1. YCoC in P42/mmc: PET-OMat, quasi-harmonic to first order (on a structure that the potential relaxed and DFT didn't) α_L (directional avg., 300 K, ML potential) 8.1 ×10⁻⁶ K⁻¹, Grüneisen γ (300 K, ML potential) 1.51, α_a(300 K) from a machine-learned interatomic potential 1.6 ×10⁻⁶ K⁻¹, b-axis CTE at 300 K (ML potential) 1.6 ×10⁻⁶ K⁻¹, linear thermal expansion coefficient α_c at 300 K calculated with a machine learning interatomic potential 21.0 ×10⁻⁶ K⁻¹
2. cubic Li3Al in Fm-3m: linear response in PBEsol λ_e-ph 0.51
3. tetragonal YbGa2Al2 in I4/mmm: r2SCAN mass per unit volume 6.40 g/cm^3, E_compound − E_competing phases -34 meV per atom, cohesive energy 3.41 eV atom⁻¹
4. TaCo in Pmma: PBE mass per unit volume 13.96 g/cm^3, E_compound − E_competing phases 115 meV per atom, cohesive energy 6.72 eV atom⁻¹, electronic DOS g(E_F) 0.83 per eV per atom
5. AlB2P3O12 in P1: r2SCAN static dielectric constant 4
6. MgCo4BeSi2 in P4/mmm: r2SCAN magnetic moment per atom 0.0 μB per atom
7. rhombohedral YHfN2 in R-3m: r2SCAN width of the transparency window above the lowest plasmon 0.54 eV, hyperbolic window width ΔE 0.00 eV, CIELAB chroma C*_ab 95, lightness in CIE L*a*b* colour space 86, redness (a*) -4, b* 95
8. monoclinic Hg3SiF6 in P2/m: HSE06 calculated VBM–CBM gap 1.5 eV
9. BaAl2Si2 in Pnma: PBEsol, at 300 K with vibrations V(300 K) from PBEsol including phonons 23.02 A^3/atom; vs observed: volume = 23.12 Å³/atom (10 K, diffraction)
10. KCu2S2 in P-3m1: r2SCAN+rVV10 width of the transparency window above the lowest plasmon 0.22 eV, hyperbolic window width ΔE 0.59 eV, CIELAB chroma C*_ab 5, lightness in CIE L*a*b* colour space 37, redness (a*) 3, b* -4
11. tetragonal HgAl2Te4 in P-42m: r2SCAN+rVV10 magnetic moment per atom 0.0 μB per atom
12. tetragonal Tl5Te3 in I4/mcm: r2SCAN+rVV10 mass per unit volume 8.82 g/cm^3, E_compound − E_competing phases 35 meV per atom, cohesive energy 2.71 eV atom⁻¹, electronic DOS g(E_F) 0.37 per eV per atom; vs observed: density = 9.29 g/cm³ (Cr5B3 type, X-ray density, X-ray diffraction)